Computed values

## HfSiC2(11-20) surface (space group R3m), 9.9 Å film
HSE06@PBE results
theoretical E_g (direct): 1.688 eV

## CdZn2SSe2(010) surface (space group Cm), 8.1 Å film
HSE06@PBE results
theoretical E_g (direct): 2.673 eV

## wurtzite CdTe(11-20) surface, 9.3 Å film
HSE06@PBE results
theoretical E_g (direct): 2.205 eV
observed: CdTe (wurtzite, P63mc): band gap 1.53 eV (nanostructure, micro-photoluminescence)

## NaLaTe2 (space group R-3m)
PBEsol results
theoretical E_g (direct): 2.049 eV

## MgSnN2(11-20) surface (space group R3m), 6.8 Å film
HSE06 results
theoretical E_g (direct): 1.365 eV
observed: bulk MgSnN2 (alloy, Fm-3m): band gap 2.3 eV

## Pb3STe2(100) surface (space group I4/mmm), 11.1 Å film
PBE results
remark: doubtful: the gap is so narrow that the bands may be crossed or inverted
theoretical E_g (direct): 0.315 eV

## K2S3(100) surface (space group Cmc2_1), 7.1 Å film
revPBE results
theoretical E_g (direct): 1.725 eV

## vacancy-ordered double perovskite Cs2PbCl6(111) surface, 18.8 Å film
PBE0@PBE results
theoretical E_g (direct): 3.357 eV